{"compound": "GaSc5N6", "space_group": "P-3m1", "system": "neutral F interstitial (F_{i}), 48-atom cell, from the pure elements", "method": "r²SCAN+D3(BJ)-ATM", "remark": "doubtful: it includes the strain energy of another functional's geometry", "formation energy E_f [eV]": -0.83}
{"compound": "BiSbSeTe2", "space_group": "C2/m", "system": "2D form, 1 layer", "method": "rev-vdW-DF2", "ionization energy [eV]": 5.34}
{"compound": "(110)-oriented HP3-SiS2 surface", "system": "8.0 Å film", "method": "DFT-PBE", "calculated minimum direct energy gap [eV]": 2.364}
{"compound": "Hf4Al2CN", "space_group": "P-3m1", "system": "(11-20) surface, 4.8 Å film", "method": "DFT-PBEsol", "⟨d_NN⟩ [angstrom]": 2.295, "slab thickness d between the centres of the outermost atoms [angstrom]": 3.121, "shortest interatomic distance [angstrom]": 2.077}
{"compound": "TiO2", "system": "film with its surfaces parallel to the (001) planes, about 9 Å thick, with Se for the outermost O", "method": "RPBE", "calculated minimum direct energy gap [eV]": 1.843}
{"compound": "MoWSe4", "space_group": "P-3m1", "system": "Sb substituting for Mo, 25% Sb", "method": "DFT-HSE06", "remark": "doubtful", "net spin magnetisation per cell [μ_B]": 0.375, "highest spin magnetic moment among all atomic sites [μ_B]": 0.160}
{"compound": "(110)-oriented zinc-blende InP surface", "space_group": "F-43m", "system": "4.2 Å film", "method": "DFT-PBE", "electron affinity (EA) [eV]": 3.60, "measured": "electron affinity = 4.38 eV (single crystal, (110) face, photoelectric threshold minus gap)"}
{"compound": "HgGeBr3Cl3", "system": "2D form", "method": "DFT-PBEsol", "ΔH_f [eV per atom]": -0.70}
{"compound": "GaInSe2", "space_group": "R3m", "system": "2D form, 4 layers", "method": "PBE+D3(BJ)", "cleaving energy [J m⁻²]": 0.32}
{"compound": "BaLiAgGeSe4", "space_group": "I-4", "method": "DFT-PBEsol", "hole effective mass (harmonic mean over directions) [m_0]": 0.560, "modulus of rigidity (Hill average) [GPa]": 16.46, "Hill Young's modulus E_H [GPa]": 43.30, "highest Γ-point phonon frequency of the simulation cell [cm⁻¹]": 320.0, "formation energy referenced to the I222 phases of BaAg2GeSe4 and BaLi2GeSe4 [meV/atom]": 3.204, "polycrystalline Poisson's ratio ν (Hill average)": 0.316}
{"compound": "ZrHf3S8", "space_group": "P-3m1", "method": "PBE+D3(BJ)", "hole effective mass (harmonic mean over directions) [m_0]": 0.649}
{"compound": "BiInSe3", "space_group": "C2/m", "system": "sheet, 2 layers", "method": "DFT (LDA)", "electron affinity (EA) [eV]": 5.35}
{"compound": "Mo3NbTa4C6", "space_group": "Pm", "method": "PET-OMat-S (machine-learned potential)", "mean atomic volume [Å³ per atom]": 12.0}
{"compound": "SnHfSe4", "space_group": "Imma", "method": "PET-OMAD-S (machine-learned potential)", "ΔH_f [eV per atom]": -0.79}
{"compound": "BiSbTe3", "system": "sheet", "method": "PBE+D3(BJ)", "remark": "doubtful: it includes the strain energy of another functional's geometry", "ΔH_f [eV per atom]": -0.08}
{"compound": "TiAsCl", "space_group": "P3m1", "system": "2D form, 3 layers", "method": "PET-MAD-S 1.6+D3(BJ) (machine-learned potential)", "cleaving energy [J m⁻²]": 0.52}
{"compound": "GaAl3InSb5", "space_group": "Pm", "method": "DFT-PBEsol", "hole effective mass (harmonic mean over directions) [m_0]": 0.116, "formation energy referenced to the R3m phases of InGa4Sb5 and InAl4Sb5 [meV/atom]": 1.878}
{"compound": "YGa2Sc9N12", "space_group": "C2/m", "method": "DFT-PBE", "hole effective mass (harmonic mean over directions) [m_0]": 0.348, "formation energy referenced to the Cmmm phases of YSc3N4 and GaSc3N4 [meV/atom]": 11.75}
{"compound": "(010)-oriented AlGa2Sb3 surface", "space_group": "Imm2", "system": "19.5 Å film", "method": "HSE06@PBE", "calculated minimum direct energy gap [eV]": 1.508}
{"compound": "YTi2Ga4", "space_group": "I4/mmm", "method": "AM05", "mean density of states in a window of roughly ±0.4 eV centred on E_F [states/eV per atom]": 0.769}
{"compound": "antiperovskite PbSr3O", "method": "PBE+D3(BJ)", "mean atomic volume [Å³ per atom]": 27.2, "measured": "volume = 27.32 Å³/atom (diffraction)"}
{"compound": "BAs", "system": "substitutional Si impurity at the B site (SiB) in a sheet, 1 in 16", "method": "DFT-PBEsol", "net spin magnetisation per cell [μ_B]": 1, "highest spin magnetic moment among all atomic sites [μ_B]": 0.437}
{"compound": "MoTiLa2N4", "space_group": "P-6m2", "system": "substitutional S impurity at the N site (SN) (next to 3 La, 1 N and 3 Ti), 1 in 16", "method": "DFT-r2SCAN", "mean density of states in a window of roughly ±0.4 eV centred on E_F [states/eV per atom]": 0.290}
{"compound": "SnGeS4", "space_group": "I4_1/a", "system": "2D form, 2 layers", "method": "r²SCAN+D3(BJ)", "remark": "doubtful", "hole effective mass (harmonic mean over directions) [m_0]": 0.758}
{"compound": "In4AsN3", "space_group": "Pm-3m", "method": "DFT-PBEsol", "remark": "doubtful: the cell and its end members may not have kept one structure", "formation energy referenced to the Fm-3m phases of InN and InAs [meV/atom]": 399.0}
{"compound": "B1 LiF", "method": "HSE06@PBE", "calculated energy gap [eV]": 11.04, "measured": "band gap = 13.6 eV (direct)"}
{"compound": "L12 Ni3Ti", "space_group": "Pm-3m", "method": "DFT-PBE", "D_calc [g cm⁻³]": 7.914, "⟨d_NN⟩ [angstrom]": 2.552, "length of lattice vector a [angstrom]": 3.609, "mean Ti–neighbor distance (12 nearest neighbors) [angstrom]": 2.552, "mean Ni–neighbor distance (12 nearest neighbors) [angstrom]": 2.552}
{"compound": "(10-10)-oriented lonsdaleite Ge surface", "system": "6.9 Å film, hydrogen-capped", "method": "DFT-PBEsol", "ionization energy [eV]": 4.44}
{"compound": "rutile HfO2", "method": "rVV10", "calculated energy gap [eV]": 4.07, "measured": "HfO2 (phase not stated): band gap = 5.8 eV"}
{"compound": "SnSi4C3Ge2", "space_group": "P3m1", "system": "neutral Ge-site vacancy (VGe) (4-fold site), 30-atom cell", "method": "DFT-r2SCAN", "mean outward displacement of first-shell atoms from the defect site [angstrom]": -0.375, "largest atomic shift in the host crystal [angstrom]": 0.446}
{"compound": "SnMgO2", "space_group": "Aem2", "system": "sheet, 1 layer", "method": "DFT (LDA)", "average electron effective mass [m_0]": 0.72}
{"compound": "CdPbI4", "space_group": "R-3m", "system": "neutral I-site vacancy (VI) (next to 3 Cd), 24-atom cell", "method": "PBE+D3", "remark": "doubtful", "net spin magnetisation per cell [μ_B]": 0.000, "highest spin magnetic moment among all atomic sites [μ_B]": 0.000}